{"compound": "ordered Ge1.5Si1.5N4", "space_group": "C2", "system": "B substituting for Si (B_{Si}) (site 2 of 2), on 1 of 6 sublattice sites", "method": "DFT (PBE)", "substitutional energy [eV]": 2.73}
{"compound": "alpha-MoSi2", "space_group": "I4/mmm", "system": "(001) surface, 11.7 Å film", "method": "vdW-DF-cx", "remark": "doubtful: it includes the strain energy of another functional's geometry", "surface energy γ [J/m2]": 2.74}
{"compound": "C40 tantalum disilicide", "system": "(0001) slab, 6.6 Å thick film", "method": "DFT-LDA", "remark": "doubtful: it includes the strain energy of another functional's geometry", "surface energy γ [J/m2]": 2.81}
{"compound": "RuPdSi4", "space_group": "R-3m", "system": "(11-20) surface, 4.0 Å film", "method": "DFT (PBE)", "mean nearest-neighbour distance [Å]": 2.424, "geometric slab thickness excluding atomic radii [Å]": 2.397, "minimum nearest-neighbour distance [Å]": 2.343}
{"compound": "VIr3", "space_group": "Pm-3m", "method": "DFT (PBEsol)", "theoretical bandgap [eV]": 0.00}
{"compound": "ordered Si0.5Ge0.5", "space_group": "Ama2", "system": "(100) slab, 7.8-Å-thick slab passivated with hydrogen", "method": "r2SCAN meta-GGA", "electron affinity [eV]": 3.32}
{"compound": "BaSi6N8O", "space_group": "Imm2", "system": "neutral Si vacancy defect (Vac_{Si}) (next to 4 N), 32-atom cell, μi = μi(pure element)", "method": "DFT (PBEsol)", "E_f [eV]": 11.76}
{"compound": "Ga2AsN", "space_group": "Cm", "system": "(010) surface, 10.7 Å film", "method": "DFT (PBEsol)", "surface energy γ [J/m2]": 0.67}
{"compound": "ThOSe", "space_group": "P4/nmm", "system": "(100) surface, 8.0 Å film", "method": "HSE06 hybrid DFT", "theoretical lowest direct band-gap energy E_dir [eV]": 2.661, "experimental value": "bulk ThOSe (P4/nmm): band gap 1.65 eV (single crystal, single-crystal optical absorption)"}
{"compound": "Nb2Ta2HfC5", "space_group": "Cm", "system": "B substituting for C (B_{C}) (next to 3 Nb and 3 Ta), on 1 of 15 sublattice sites", "method": "r²SCAN+SOC", "remark": "doubtful: it includes the strain energy of another functional's geometry", "substitutional energy [eV]": 0.08}
{"compound": "tungsten(IV) sulfide (WS2)", "space_group": "P6_3/mmc", "system": "2D sheet, 4L", "method": "rev-vdW-DF2", "theoretical lowest direct band-gap energy E_dir [eV]": 1.848, "experimental value": "bulk WS2 (P63/mmc): smallest direct gap 2.0 eV (300 K, A exciton transition energy, exciton binding not added)"}
{"compound": "KMnS2", "space_group": "C2/c", "system": "(001) surface, 7.3 Å film", "method": "DFT (PBE)", "mean nearest-neighbour distance [Å]": 2.455, "geometric slab thickness excluding atomic radii [Å]": 6.516, "minimum nearest-neighbour distance [Å]": 2.110}
{"compound": "Sn3SrBa2O9", "space_group": "P-3m1", "method": "rigid-ion Morse (force field)", "G_Hill [GPa]": 91.87, "VRH-averaged elastic modulus E [GPa]": 229.9, "highest Γ-point phonon frequency of the simulation cell [1/cm]": 808.4, "E_mix (ref. BaSnO3 and SrSnO3, both Pm-3m) [meV/atom]": 1.451, "Poisson's ratio (Hill)": 0.252, "isotropic aggregate VP [km s⁻¹]": 6.336}
{"compound": "niobium(III) nitride (NbN)", "system": "(10-10) slab, ~8 Å thick", "method": "DFT (PBE)", "cell parameter a [Å]": 2.983, "lattice parameter b [Å]": 5.570, "mean nearest-neighbour distance [Å]": 2.157, "thickness t measured between outermost atomic centres [Å]": 6.457}
{"compound": "Na2PdC2", "space_group": "P-3m1", "system": "under -1.2% of biaxial strain in the (0001) plane (on the ordered crystal's own axes)", "method": "r2SCAN meta-GGA", "theoretical widest gap in the density of states around EF [eV]": 1.007, "theoretical E_gap (HOMO-LUMO) [eV]": 1.007, "experimental value": "unstrained Na2PdC2 (P-3m1): smallest direct gap 2.09 eV (powder, diffuse reflectance)"}
{"compound": "WZrS4", "space_group": "Pc", "method": "DFT (PBE)", "electronic DOS in a window of about ±0.4 eV centered on the Fermi energy [states/eV per atom]": 0.442}
{"compound": "Ti3Sr2BaO9", "space_group": "P3m1", "method": "DFT (PBE)", "formation enthalpy [eV per atom]": -3.10}
{"compound": "VWN2", "space_group": "P-6m2", "system": "O substituting for N, 12.5% O", "method": "DFT (PBE)", "electronic DOS in a window of about ±0.4 eV centered on the Fermi energy [states/eV per atom]": 0.545}
{"compound": "CoCuBaAs2", "space_group": "I-4m2", "system": "(100) slab, 6.2 Å thick film", "method": "PET-OMat-S (machine-learned potential)", "surface energy γ [J/m2]": 0.62}
{"compound": "MnMg3Te4", "space_group": "P-4m2", "method": "DFT (PBEsol)", "theoretical widest gap in the density of states around EF [eV]": 1.843, "theoretical E_gap (HOMO-LUMO) [eV]": 1.843}
{"compound": "PtCuAl4", "space_group": "I422", "method": "DFT (PBEsol)", "electronic DOS in a window of about ±0.4 eV centered on the Fermi energy [states/eV per atom]": 0.355}
{"compound": "Al5P2As2Sb", "space_group": "Imm2", "system": "Sn substituting for P (site 1 of 2), 1 in 6", "method": "r2SCAN meta-GGA", "cell parameter a [Å]": 4.044, "lattice parameter b [Å]": 4.054, "cell length c [Å]": 28.88, "mean distance between the dopant and its 4 nearest neighbours [Å]": 2.602, "volume change per atom [%]": 2.601}
{"compound": "NiPdSi2", "space_group": "Pmn2_1", "system": "(010) slab, 10.7 Å thick film", "method": "DFT (PBEsol)", "surface energy γ [J/m2]": 1.92}
{"compound": "ordered Ga0.5Al0.5N", "space_group": "Cm", "system": "(010) slab, 6.3 Å thick film", "method": "DFT (PBEsol)", "ionization potential (IP) [eV]": 5.94}